First-principles data

epsilon-Cu3Sn (Pmmn) (+1.6% biaxial strain in the (001) plane) was studied in SevenNet-l3i5 (machine-learned potential), where its V/N equals 14.5 Å³ per atom. Experimentally, unstrained Cu3Sn (Pmmn) has a volume of 14.05 Å³/atom (diffraction).